Computed values

Task: estimate the r2SCAN result for Nb₅W₃ (R3m, rhombohedral).
Answer: theoretical band gap 0.00 eV

Q: What does G0W0 with spin-orbit coupling give for Ba₄SbAsO (I4mm, tetragonal)?
A: The theoretical band gap is 1.41 eV.

Task: estimate the HSE06 result for In₂V₂O₇ (C2/m, monoclinic).
Answer: theoretical band gap 1.29 eV

Task: estimate the HSE06 result for GaTaO4 (C2/m).
Answer: theoretical band gap 5.85 eV
As measured, GaTaO4 (P2/c) has a band gap of 4.61 eV (powder, diffuse reflectance).

Task: estimate the evGW0 result for ZrSnO₄ (P2/c, monoclinic).
Answer: theoretical band gap 5.92 eV

Task: estimate the HSE06 result for Ag2Zn(CO3)2 (R-3).
Answer: theoretical band gap 3.18 eV

Task: estimate the HSE06 result for Na₂ZnO₂ (P2₁/c, monoclinic).
Answer: theoretical band gap 3.09 eV

Q: What does DD-RSH-CAM with spin-orbit coupling give for orthorhombic perovskite calcium hafnate?
A: The theoretical band gap is 7.56 eV.